First-principles data

| Compound | Symmetry | System | Method | Remark | Result | experiment |
|---|---|---|---|---|---|---|
| Cu$_{7}$Si$_{2}$ | P$\bar{3}$m1 | under 12 GPa | HSEsol | - | computed band gap E$_{g}$ 0.00 eV | - |
| La$_{2}$Cs$_{2}$TeSe$_{3}$ | P3m1 | +3% (11$\bar{2}$0) biaxial strain, out-of-plane dimension fixed | GGA-PBEsol | doubtful | electron band mass 0.60 mₑ | - |
| Co3Ga2 | P4/mmm | - | GGA-PBEsol | doubtful | density of states N(E) averaged over approximately E$_{F}$ ± 0.2 eV 0.766 states/eV per atom; spin polarization P close to the Fermi level -28.32 % | - |
| Zn$_{2}$Ni$_{6}$N | P4/mmm | - | GGA-PBEsol | - | density of states N(E) averaged over approximately E$_{F}$ ± 0.2 eV 0.715 states/eV per atom | - |
| Ag$_{6}$Si | R$\bar{3}$m | - | GGA-PBEsol | - | cell volume per atom 16.4 Å^3/atom | - |
| In$_{3}$AuPd$_{12}$ | P4/mmm | - | r²SCAN | - | theoretical density 11.85 g/cm³; mean NN distance 2.812 Å; a-axis lattice constant 4.011 Å; lattice parameter c 15.84 Å; average In-site bond length (12 nearest neighbors) 2.826 Å | - |
| In$_{3}$Ni$_{2}$ | P$\bar{3}$m1 | - | WC | - | density of states N(E) averaged over approximately E$_{F}$ ± 0.2 eV 0.340 states/eV per atom | - |
| AgCaAs | P$\bar{6}$m2 | - | SevenNet-l3i5 (machine-learned potential) | - | Debye temperature from elastic wave velocities 200.8 K | AgCaAs (P-62m): Debye temperature 278 K (single crystal, calorimetric, low-temperature Cp/T fit with T^3 and T^5 terms) |